Computed values

In the lab, TiCo (Pm-3m) shows a formation enthalpy of -82.6 kJ/mol (298 K, direct synthesis calorimetry). Within r2SCAN0, B2 TiCo is found to have a ΔH<sub>f</sub> of -0.5 eV/atom.
Ba<sub>6</sub>IrS<sub>2</sub>I<sub>3</sub> (space group C2/m) was studied in r2SCAN+rVV10, where its ΔH<sub>f</sub> equals -1.7 eV/atom.
Ba<sub>2</sub>TaO<sub>4</sub> (space group C2/m) was studied in r2SCAN+rVV10, where its ΔH<sub>f</sub> equals -3.1 eV/atom.
As measured, YPt3 (Pm-3m) has a formation enthalpy of -347.6 kJ/mol (direct synthesis calorimetry). Within PBE0, L12 YPt3 (space group Pm-3m) is found to have a ΔH<sub>f</sub> of -1.1 eV/atom.
Experiment gives PrPt (Cmcm) a formation enthalpy of -206.9 kJ/mol (298 K, high temperature calorimetry). Within PBE0, PrPt (space group Pnma) is found to have a ΔH<sub>f</sub> of -1.2 eV/atom.
Experimentally, ErPt2 (Fd-3m) has a formation enthalpy of -323.3 kJ/mol (powder, direct synthesis calorimetry). ErPt<sub>2</sub> (space group Fd-3m) was studied in PBE0, where its ΔH<sub>f</sub> equals -1.2 eV/atom.
Within r²SCAN, SmCdTl (space group P6<sub>3</sub>/mmc) is found to have a ΔH<sub>f</sub> of -0.4 eV/atom.
Within r²SCAN, Sm<sub>2</sub>Tl (space group Pmmn) is found to have a ΔH<sub>f</sub> of -0.4 eV/atom.